Simulation summary

Compound & Symmetry & Case & experiment & Theory & Result \\
\hline
Hf3W3Ge2Si & P-62m & on the lattice of Ti3W3Ge2Si & - & SCAN & calculated band gap 0.0 eV \\
Cs4BeBi2 & R-3m & - & - & r²SCAN & formation energy -0.4 eV per atom \\
MgHN & Ama2 & - & MgHN (P6/m): volume = 11.87 Å³/atom (300 K, diffraction) & PBEsol & volume 10 Å³ per atom \\
Cu2AuAg2 & Cm, No. 8 & - & - & optB88-vdW & density of states within about 0.4 eV of the Fermi level 0.277 states/eV per atom \\
AlCsC2S3O3 & P1, No. 1 & - & - & r²SCAN & highest zone-centre vibration of the computed cell 1436 cm⁻¹ \\
MoP & P-6m2 & - & band gap = 0 eV (a metal, no gap) & SCAN & calculated band gap 0.0 eV \\
Ca3BaGe8 & R32, No. 155 & uniaxial strain ∥ [0001]: -4.5% & - & r²SCAN & lattice constant a 9.646 Å; lattice constant c 10.77 Å; density 4.813 g/cm³; mean distance to the nearest neighbour 2.692 Å; shortest distance from Ge to its first shell of neighbours 2.474 Å; longest distance from Ge to its first shell of neighbours 2.496 Å \\
TiHf3CN3 & Pm-3m, No. 221 & - & - & r²SCAN & formation energy -1.7 eV per atom \\